r²SCAN run on ZrTiTe2 (space group P-6m2, no. 187), (2,2) superlattice finished: density of states within about 0.4 eV of the Fermi level = 0.370 states/eV per atom
SevenNet-l3i5 (machine-learned potential) run on CoPdNi2 (space group R-3m, no. 166) finished: elastic constant C44 = 70.34 GPa, Poisson's ratio (Hill average) = 0.365, longitudinal speed of sound in a polycrystal = 6.293 km/s, transverse speed of sound in a polycrystal = 2.902 km/s, elastic Debye temperature = 424.3 K
r²SCAN run on FeCo2Si (space group Fm-3m) finished: density of states within about 0.4 eV of the Fermi level = 0.299 states/eV per atom, spin polarisation near the Fermi level = -4.55 %, largest spin moment on one atom = 3.132 μB, orbital moment of the most magnetic element = 0.035 μB [experimental value: ordered moment 2.6 μB (L2_1 full Heusler, for Fe, 300 K, XMCD at L2)]
r²SCAN run on TaNbRu2Co2Al2 (space group P-4m2), 2 + 2 superlattice finished: net magnetic moment = 0.25 μB per atom